Calculated properties

Cd3ZnO4 in Pm, +3.6% shear strain between [001] and [010]
functional: SOGGA11-X
calculated direct band gap: 3.181 eV
expt.: unstrained Cd3ZnO4 (alloy, Fm-3m): optical gap = 2.8 eV

CuPtMo2 in Pmm2
functional: hybrid DFT (HSE06)
remark: without LO-TO splitting
highest optical phonon frequency at Γ: 243 1/cm

Ru4PtAl5 in P4/mmm, on the lattice of Co4PtAl5
functional: DFT (PBEsol)
remark: without LO-TO splitting
highest optical phonon frequency at Γ: 418 1/cm

Bi4P2S3 in P-3m1
functional: r2SCAN+rVV10
mean atomic volume: 25.5 Å^3/atom

niobium iron antimonide half-Heusler, -1% biaxial strain parallel to (001)
functional: DFT (r2SCAN)
remark: without LO-TO splitting
highest optical phonon frequency at Γ: 274 1/cm

Al2SSeTe in Cm
functional: DFT-LDA
mean atomic volume: 25.1 Å^3/atom

InZrMg2 in P4/mmm
functional: SOGGA11
elastic stiffness c13: 30.01 GPa
elastic stiffness c33: 98.78 GPa
elastic stiffness c44: 45.85 GPa
isotropic Poisson ratio (VRH): 0.222
polycrystalline longitudinal elastic wave velocity v_l: 4.854 km/s
transverse elastic wave velocity in the polycrystal: 2.902 km/s

SnAg2SrGe in Imm2
functional: DFT (PBEsol)
lowest zone-center optical phonon frequency (negative if imaginary): 62.88 1/cm